Within DFT-LDA, Nb₃Sn₃C₄Ge₂ in P3m1 (remark: doubtful: it includes the strain energy of another functional's geometry) is found to have an enthalpy of formation of 0.5 eV atom⁻¹.
calcite-type vanadium(III) borate (spins alternating (0001) planes) was studied in vdW-DF-C09, where its volume per atom equals 9 A^3/atom. Experimentally, VBO3 (R-3c) has a volume of 8.64 Å³/atom (diffraction).
Within r2SCAN+rVV10, SnSiO3 in P2/c is found to have a volume per atom of 13 A^3/atom.
spinel Rh₂MgO₄ in Fd3̄m (-1% uniaxial strain along [001]) was studied in GGA-PBEsol, where its computed electronic band gap equals 1.0 eV.